Simulation summary

DFT-PBEsol gives Sr2BiTaO6 [Amm2] a formation energy from the elements of -2.49 eV per atom. HSE06@PBE predicts that AgLiSO$_4$ [No. 173] has a calculated direct band gap of 4.594 eV. DFT-PBE predicts that CdZn$_3$S$_4$ [No. 156] has a calculated direct band gap of 1.517 eV. Measurements on Cd0.25Zn0.75S (alloy, P63mc) find a band gap of 3.2 eV (film, optical absorption). DFT-PBE predicts that HfTiNi$_2$Sn$_2$ [No. 31] (+3% biaxial strain parallel to (100)) has an energy relative to the unstrained structure of 22.79 meV per atom and a mean in-plane stress σ$_∥$ (positive = tensile) of 6.268 GPa. HSE06@PBE predicts that a sheet of BiSbTe$_3$ (both in-plane lattice constants changed by +0.5%) (remark: doubtful) has an ionisation energy of 5.34 eV. DFT-PBE gives HFeO2 [Pmn21] (remark: doubtful: it includes the strain energy of another functional's geometry) a formation energy from the elements of -1.09 eV per atom. Experimentally, HFeO2 (α, Pnma) has a formation enthalpy of -559.8 kJ/mol (298 K). DFT (LDA) predicts that Pb$_3$SeTe$_2$ [No. 164] has a mean atomic volume of 31.2 Å³ per atom. PET-OMat-S (machine-learned potential) gives PdNi$_3$Si$_4$ [No. 6] (uniaxial strain ∥ [001]: +3.6%) a mean atomic volume of 13.0 Å³ per atom. LAK gives Hf3SnO8 [C222] (on the lattice of Hf3TiO8) an electron band mass of 0.65 m₀. DFT (LDA) gives orthorhombic MgGeN2 [Pna21] (+1.5% uniaxial strain along [001], other dimensions held) a calculated E$_g$ of 2.83 eV. When MgGeN2 (Pna21) is measured, the band gap is 4.28 eV (film, optical transmittance). DFT-PBEsol predicts that Sn$_4$GeSi$_7$ [No. 6] (-3% biaxial strain parallel to (001)) has a length of lattice vector a of 6.919 Å, a unit cell dimension b of 4.001 Å, a lattice constant c of 10.16 Å, a D$_{calc}$ of 4.394 g/cm3, a ⟨d$_{NN}$⟩ of 2.396 Å and a smallest first-neighbour distance of germanium of 2.407 Å. DFT-PBEsol gives Nb2MoN3 [P-6m2] (+1.5% uniaxial strain along [1-100]) a DOS within ~0.4 eV of E$_F$ of 0.367 states/eV per atom, an energy relative to the unstrained structure of 3.484 meV per atom and a tension-positive uniaxial stress of 7.261 GPa. MACE-MPA-0 (machine-learned potential) predicts that PbSiGe$_2$ [No. 25] (+4.5% shear, axes [100] and [001]) has an energy relative to the unstrained structure of 4.321 meV per atom and a tangential stress of 1.155 GPa. MACE-MPA-0 (machine-learned potential) gives disodium oxide [No. 224] a lowest optical phonon frequency at Γ (imaginary shown as negative) of -99.85 cm-1. PET-OMAD-S (machine-learned potential) gives Pt2Mo-type VNi$_2$ [No. 71] (-1% biaxial strain parallel to (100)) an energy relative to the unstrained structure of 2.805 meV per atom and a mean in-plane stress σ$_∥$ (positive = tensile) of -4.014 GPa. DFT-PBEsol gives MnBiFe$_2$O$_6$ [No. 146] (remark: not the ground state) a net spin moment of 1.20 μ_B/atom. HSE06@PBE predicts that B$_2$AlP$_2$As [No. 156] has a calculated E$_g$ of 1.31 eV. DFT-PBE predicts that ζ′-Au$_5$Sn (uniaxial strain ∥ [11-20]: -2%) has a mean lateral strain ε$_{lat}$ of 0.880 %. DFT-PBEsol gives Sc$_2$NbO$_5$ [No. 36] a D$_{calc}$ of 4.231 g/cm3, a ⟨d$_{NN}$⟩ of 1.994 Å, a length of lattice vector a of 3.968 Å, a unit cell dimension b of 10.03 Å, a lattice constant c of 10.36 Å and an average nearest-neighbor distance at the 6-coordinate Nb site of 2.046 Å. DFT-PBEsol gives quartz-type beryllium difluoride [No. 152] a calculated E$_g$ of 8.33 eV. Tersoff (force field) predicts that GeSi13 [Cm] has a compression modulus of 96 GPa. HSE06@PBE predicts that a sheet of GeS has a calculated E$_g$ of 2.44 eV. DFT (LDA) predicts that Al$_2$NP [No. 187] has a lowest optical phonon frequency at Γ (imaginary shown as negative) of -289.5 cm-1. DFT-PBEsol predicts that La2PtCdGe2 [P-6m2] has a mean atomic volume of 23.6 Å³ per atom. revPBE gives Ti$_2$HfCN$_2$ [No. 156] a DOS within ~0.4 eV of E$_F$ of 0.341 states/eV per atom. DFT-PBE gives SrCaGe [No. 62] an electron band mass of 0.23 m₀. DFT-PBE predicts that CaLaScO4 [I4mm] has a D$_{calc}$ of 4.774 g/cm3, a ⟨d$_{NN}$⟩ of 2.112 Å, a length of lattice vector a of 4.033 Å, a lattice constant c of 12.31 Å and an average nearest-neighbor distance at the 6-coordinate Sc site of 2.070 Å. DFT-r2SCAN gives zincblende boron nitride (uniaxial strain ∥ [110]: -1.2%) a lowest optical phonon frequency at Γ (imaginary shown as negative) of 1040 cm-1 and an orientationally averaged electronic relative permittivity ε$_r$,∞ of 4.449. When unstrained BN (F-43m) is measured, the electronic permittivity is 4.5. HSE06@PBE predicts that Hf$_2$GeSiO$_8$ [No. 82] ((001)-plane biaxial strain: +1.6%, cell clamped out of plane) has a calculated direct band gap of 6.421 eV. PET-MAD-S 1.6+D3(BJ) (machine-learned potential) predicts that InGaSe$_2$ [No. 160] ((0001)-plane biaxial strain: +2%, cell clamped out of plane) has a lowest optical phonon frequency at Γ (imaginary shown as negative) of 45.27 cm-1. HSEsol gives GeTiO$_3$ [No. 221] a calculated direct band gap of 3.116 eV. GW (G₀W₀@PBEsol) predicts that GeSi$_2$ [No. 12] has a calculated E$_g$ of 0.96 eV.